## CuMnTeO$_6$ in Pc, No. 7, temperature: 300
HSE06 hybrid DFT results
remark: without scattering by spins
highest principal lattice thermal conductivity at 300 K from the Peierls–Boltzmann equation with the HSE06 hybrid functional: 16.02 W/m-K
orientation-averaged phonon thermal conductivity at 300 K excluding phonon-isotope scattering (BTE with the HSE06 hybrid functional): 13.11 W/m-K
phonon thermal conductivity along a at 300 K from the BTE with HSE06 force constants: 12.47 W/m-K
HSE06 phonon thermal conductivity in the b direction at 300 K from Boltzmann transport theory: 10.70 W/m-K
c-axis lattice thermal conductivity at 300 K from the Boltzmann transport equation with HSE06: 15.64 W/m-K

## cobalt antimony sulfide (CoSbS) in P2$_1$3, No. 198, (100) slab, spin-restricted
r2SCAN meta-GGA results
surface energy: 1.0 J/m^2

## magnesium manganese tin oxide (MgMn$_2$SnO$_6$) in R3, No. 146
HSE06, on the structure from r2SCAN, of the electrons alone, at long wavelengths results
birefringence: 0.083
index of refraction (n): 2.669

## dysprosium iridium germanide (DyIrGe) in Pnma, No. 62
linear response in r2SCAN results
λ: 0.38

## mercury gallium selenide (HgGa$_2$Se$_2$) in R$\bar{3}$m, No. 166
r2SCAN+D4 results
crystallographic density D$_x$: 6.18 g cm⁻³
decomposition energy ΔE$_d$ (compound minus competing phases): 41 meV/atom

## Bi$_2$Te$_2$Se in R$\bar{3}$m, No. 166, start: HSE06
G0W0 from HSE06 with spin-orbit coupling results
energy margin of the topological classification (G0W0): 0.55 eV
signed inversion gap at the G0W0 level (negative when bands are inverted): -0.55 eV

## Fe$_3$Ir$_5$ intermetallic in Cmmm, No. 65
r2SCAN meta-GGA results
B$_0$: 276 GPa

## barium manganese oxide (Ba$_2$Mn$_2$O$_5$) in Ama2, No. 40, double counting: following, bands: pbesol, kelvin: 600, wavelength: 633
PBEsol+DMFT at 600 K with no U on the anions results
calculated paramagnetic bandgap E$_g$ in the dynamical mean-field theory optics calculation: 1.0 eV
reflectivity at 633 nm (DMFT): 19 %
optical absorption coefficient α at λ = 633 nm (DMFT): 9.3 per μm
DMFT absorption onset (α = 5 μm⁻¹) in the insulating state: 1.4 eV
DMFT solar absorptance of a 200 nm film: 64.3 %

## LiMgZr intermetallic in P4/nmm, No. 129
r2SCAN meta-GGA results
shear modulus G: 23 GPa
modulus of elasticity: 56 GPa

## rubidium tungstate (Rb$_2$WO$_4$) in C2/m, No. 12
HSE06 hybrid DFT results
calculated direct band gap: 6.31 eV
calculated band gap with SOC: 6.17 eV

## La$_4$O$_4$S$_3$ in Amm2, No. 38
HSE06 hybrid DFT results
phonon thermal conductivity along a at 300 K from the BTE with HSE06 force constants: 5.82 W/m-K
HSE06 phonon thermal conductivity in the b direction at 300 K from Boltzmann transport theory: 7.27 W/m-K
c-axis lattice thermal conductivity at 300 K from the Boltzmann transport equation with HSE06: 3.39 W/m-K
phonon mean free path at 50% cumulative lattice thermal conductivity at 300 K (BTE, HSE06): 34.6 nm
orientation-averaged phonon thermal conductivity at 300 K excluding phonon-isotope scattering (BTE with the HSE06 hybrid functional): 5.50 W/m-K
fractional four-phonon scattering rate Γ$_4$/Γ$_{tot}$ of heat-carrying phonons at 300 K from the HSE06 Boltzmann transport equation (BTE): 4.8 %

## ilmenite-type CuVO$_3$ in R$\bar{3}$, No. 148, (10$\bar{1}$1) slab
r2SCAN+U results
surface energy: 0.7 J/m^2

## germanium diselenide (GeSe$_2$) in R$\bar{3}$m, No. 166
r2SCAN+rVV10 results
remark: without scattering by electrons
κ$_L$ (avg., isotopically pure, 300 K, r2SCAN-BTE): 5.53 W/m-K

## Y$_2$Rh$_3$Ga$_5$ intermetallic in Ibam, No. 72
linear response in r2SCAN results
λ: 0.33

## Sc$_5$GeTe$_5$ in C2/m, No. 12
r2SCAN+rVV10 results
shear modulus G: 40 GPa
modulus of elasticity: 99 GPa

## holmium thallium antimonide (Ho$_5$Tl$_2$Sb$_2$) in Cmce, No. 64
DFT (PBEsol) results
average volume per atom: 27 Å3/atom

## BaSrZrSnO$_6$ in F$\bar{4}$3m, No. 216
G0W0 from r2SCAN, with spin-orbit coupling where it matters, at 300 K results
G0W0 electron density-of-states effective mass: 0.34 m_0

## Mg2GeSiN4 in Pc, temperature: 600, bands: hse06, carriers: electrons, doping: 19
strained cells' levels (r2SCAN, without spin-orbit coupling) results
electron DP constant: 5.6 eV

## platinum mercury phosphide (Pt$_5$HgP) in P4/mmm, No. 123
r2SCAN, from the optical spectrum results
ω$_p$,intra: 4.43 eV

## ordered Hf$_{0.75}$Zr$_{0.25}$O$_2$ in P1, No. 1
r2SCAN meta-GGA results
crystallographic density D$_x$: 9.33 g cm⁻³
decomposition energy ΔE$_d$ (compound minus competing phases): 20 meV/atom
cohesive energy of the solid: 7.73 eV per atom

## rhenium osmium silicide (ReOs$_3$Si$_4$) in R3, No. 146
the bands' velocities (r2SCAN, with PBEsol's spin-orbit correction) results
unscreened plasma frequency ω$_p$ from the r²SCAN functional: 2.26 eV

## L21 Cu$_2$ZrIn
r2SCAN meta-GGA results
ratio of the second-largest to the largest principal plasma energy: 1
flat-surface absorptance averaged over the solar spectrum: 51 %
visible light transmittance of a film 10 nm thick: 35 %
plasmonic figure of merit −ε′/ε″ at 800 nm: 0.00
optical reflectivity at a wavelength of 800 nm: 48 %
reflectivity difference ΔR between polarisations at λ = 800 nm: 0 points

## lanthanum zinc oxide (La$_2$ZnO$_4$) in Pnma, No. 62
strained cells' levels (r2SCAN, without spin-orbit coupling) results
electron DP constant: 1.6 eV

## TeSO5 in P-1
Meep, on r2SCAN with the gap of HSE06 results
metalens zone efficiency at 365 nm: 51.3 %

## ordered GaAs$_{0.5}$P$_{0.5}$ in P$\bar{4}$m2, No. 115, (114) slab
r2SCAN meta-GGA results
E$_{vac}$ − E$_{VBM}$: 5.3 eV

## lanthanum yttrium telluride (LaYTe$_3$) in Cmcm, No. 63
r2SCAN meta-GGA results
formation energy from the elements: -1.8 eV per atom

## In$_5$P$_3$Te$_3$ in Pmm2, No. 25
r2SCAN meta-GGA results
B$_0$: 43 GPa

## YZr$_2$Ru$_3$ intermetallic in P4/mmm, No. 123
r2SCAN meta-GGA results
B$_0$: 164 GPa

## tantalum telluride (Ta$_3$Te$_4$) in P6$_3$/m, No. 176
r2SCAN+rVV10 results
crystallographic density D$_x$: 9.73 g cm⁻³
decomposition energy ΔE$_d$ (compound minus competing phases): 54 meV/atom
cohesive energy of the solid: 5.35 eV per atom
electronic DOS g(E$_F$): 0.41 per eV per atom

## Cu2GaBSe4 in I-4, temperature: 300
HSE06 hybrid DFT results
highest principal lattice thermal conductivity at 300 K from the Peierls–Boltzmann equation with the HSE06 hybrid functional: 5.13 W/m-K
orientation-averaged phonon thermal conductivity at 300 K excluding phonon-isotope scattering (BTE with the HSE06 hybrid functional): 4.83 W/m-K
fractional four-phonon scattering rate Γ$_4$/Γ$_{tot}$ of heat-carrying phonons at 300 K from the HSE06 Boltzmann transport equation (BTE): 9.6 %
phonon mean free path at 50% cumulative lattice thermal conductivity at 300 K (BTE, HSE06): 111.7 nm
phonon thermal conductivity along a at 300 K from the BTE with HSE06 force constants: 4.55 W/m-K
HSE06 phonon thermal conductivity in the b direction at 300 K from Boltzmann transport theory: 4.55 W/m-K

## ordered In$_{0.5}$Ga$_{1.5}$O$_3$ in P$\bar{1}$, No. 2
HSE06 hybrid DFT results
calculated direct band gap: 3.85 eV
lab value: In0.5Ga1.5O3 (alloy, monoclinic beta-Ga2O3 type (dominant), C2/m): band gap = 4.55 eV (film)

## AlSiCN in Pmc2$_1$, No. 26
first-order quasi-harmonic phonons in HSE06 (with r2SCAN's k-mesh correction) results
V(300 K) from first-order QHA with HSE06: 10.47 Å3/atom
fraction of the positive expansion contribution compensated by NTE modes (mode Grüneisen parameter γ$_i$ < 0) at 300 K, calculated with HSE06: 0.00 %